formula & symmetry & case & experiment & functional & remark & result \\
\hline
Li2SrSe2 & P-3m1 & - & - & PBEsol & without LO-TO splitting & highest Γ-point phonon frequency 353 1/cm \\
Ag₃Al(11-20) surface & R-3m & film thickness 4.3 Å & - & LDA & doubtful: it includes the strain energy of another functional's geometry & γ_surf 1.35 J m-2 \\
MgAu₈Al₂(110) surface & C2/m & film thickness 7.7 Å & - & LDA & doubtful & mean density of states in a window of roughly ±0.2 eV centred on EF 0.293 states/eV per atom \\
Np₂Rh₂In(100) surface & P4/mbm & film thickness 3.7 Å & - & PBEsol & - & mean density of states in a window of roughly ±0.2 eV centred on EF 3.159 states/eV per atom; spin polarisation near the Fermi level 81.83 % \\
Mg₂VIn₃S₈ & R-3m & neutral antisite magnesium on the indium sublattice (Mg_{In}), supercell size: 28 atoms & - & r2SCAN & - & mean density of states in a window of roughly ±0.4 eV centred on EF 0.173 states/eV per atom; spin polarisation near the Fermi level 89.08 %; total spin moment ms of the cell 3 μB; largest atomic spin magnetic moment 1.554 μB \\
SrRhGe₂Si & I4mm & neutral rhodium self-interstitial (Rhᵢ), supercell size: 25 atoms & - & PBEsol & - & mean density of states in a window of roughly ±0.4 eV centred on EF 0.402 states/eV per atom \\
K₃WO₃F₃ & R3 & - & K3WO3F3 (phase not stated): band gap = 4.3 eV (single crystal, inter-band transition energy) & HSE06 & - & calculated largest gap near EF 6.194 eV; calculated HOMO-LUMO energy gap ΔEHL 6.194 eV \\
Sc₂Mn₃Zn₂Cd₂ & Fmm2 & - & - & HSE06 & - & volume 15.9 Å³/atom \\
MgZrSb(001) surface & P4/nmm & film thickness 14.7 Å & - & SOGGA & - & calculated band gap Eg 0.00 eV \\
Pt₇Cu & Fm-3m & substitutional tin impurity at the copper site (SnCu), 1 out of 4 & - & rev-vdW-DF2 & doubtful: it includes the strain energy of another functional's geometry & substitution energy E_sub -0.29 eV \\
PtSnMoS₆ & P312 & - & - & rVV10 & - & frequency of the lowest Γ-point optical mode (negative values denote imaginary frequencies) -74.73 1/cm \\
W₃SnS₄Se₄ & Pm & neutral selenium-site vacancy (VSe) (site 1 of 4), 24-atom cell, chemical potentials of the pure elements & - & OFR2 & doubtful: it includes the strain energy of another functional's geometry & E_f 0.80 eV \\
Y₂SSeH₂(11-20) surface & P-3m1 & film thickness 7.5 Å & - & PBEsol & - & ionization potential (IP) 5.05 eV \\
Sc4CSe3 & Cmmm & neutral Se interstitial, 32-atom cell & - & SOGGA & - & mean density of states in a window of roughly ±0.4 eV centred on EF 0.349 states/eV per atom \\
HfTi₂O(100) surface & Cmmm & film thickness 4.6 Å & - & r2SCAN+D3(BJ) & - & mean density of states in a window of roughly ±0.2 eV centred on EF 0.939 states/eV per atom \\
ordered Zr₂.₅Ti₀.₅Pd₅ & I4mm & - & - & r2SCAN & doubtful: the cell and its end members may not have kept one structure & energy relative to the composition-weighted average of Ti₃Pd₅ and Zr₃Pd₅ in their P4/mmm forms 5.225 meV/atom \\
Fe₂PtNi(10-10) surface & R-3m & film thickness 6.8 Å & - & HSE06 & - & mean density of states in a window of roughly ±0.2 eV centred on EF 0.314 states/eV per atom; spin polarisation near the Fermi level -22.09 %; largest atomic spin magnetic moment 3.431 μB \\
Ni6Ge2Si & P-62m & (10-10) surface, 16.7 Å film & - & optPBE-vdW & - & mean density of states in a window of roughly ±0.2 eV centred on EF 0.455 states/eV per atom \\
TiCu₂Al & P4mm & neutral titanium-site vacancy (VTi) (site 2 of 3), 48-atom cell, chemical potentials of the pure elements & - & r2SCAN & doubtful & E_f 3.46 eV \\
ScNi₅ & P6/mmm & substitutional aluminum impurity at the nickel site (AlNi) (6-fold site), dopant: Al, 10% & - & r2SCAN & - & mean density of states in a window of roughly ±0.4 eV centred on EF 0.896 states/eV per atom; spin polarisation near the Fermi level -27.76 %; largest atomic spin magnetic moment 0.341 μB \\
Ni₄Au₂Si₇(001) surface & C2/m & film thickness 14.9 Å & - & HSE06 & doubtful: it includes the strain energy of another functional's geometry & γ_surf 1.94 J m-2 \\
Cs₄TeHI(100) surface & I4mm & film thickness 14.1 Å & - & HSE06 & - & electron affinity (EA) 1.40 eV \\
Sr₂AgPdAu₈ & P-6m2 & - & - & PBEsol+SOC & doubtful & mean density of states in a window of roughly ±0.4 eV centred on EF 0.316 states/eV per atom \\
ordered In₀.₈Al₀.₂P₀.₂Sb₀.₈(100) surface & Imm2 & film thickness 6.7 Å & - & HSE06 & - & ionization potential (IP) 5.14 eV \\
TaSn₂ & I4/mcm & - & - & MS-PBEl & doubtful: it includes the strain energy of another functional's geometry & formation enthalpy -0.04 eV per atom \\
Cu & Fm-3m & Co substituting for Cu, 3.7% Co & - & PBEsol+DMFT & - & maximum dynamically screened moment of a d shell in the paramagnetic state 1.031 μB; max. d-shell μ_inst 1.579 μB \\
Ca3SiO & Pm-3m & As substituting for Si, 1 in 7 & - & r2SCAN & - & substitution energy E_sub -1.18 eV \\
PtTe & P63/mmc & - & PtTe (R-3m): band gap = 0 eV (a metal, no gap) & r2SCAN & - & calculated band gap Eg 0.00 eV \\
MnFe₂Pt₈(001) surface & C2/m & film thickness 11.8 Å & - & MACE-MPA-0 (machine-learned potential) & - & γ_surf 2.04 J m-2 \\
La₂AgF₈(010) surface & C2/m & film thickness 5.6 Å & - & PBEsol & - & γ_surf 0.40 J m-2 \\
AuSn4 & - & (001) film, about 10 Å thick, with Ag for the outermost Sn & - & optB86b-vdW & - & WF 4.41 eV \\
La₅YSb₆ & C2/m & neutral antimony self-interstitial (Sbᵢ), 36-atom cell, chemical potentials of the pure elements & - & r2SCAN & - & E_f 2.62 eV \\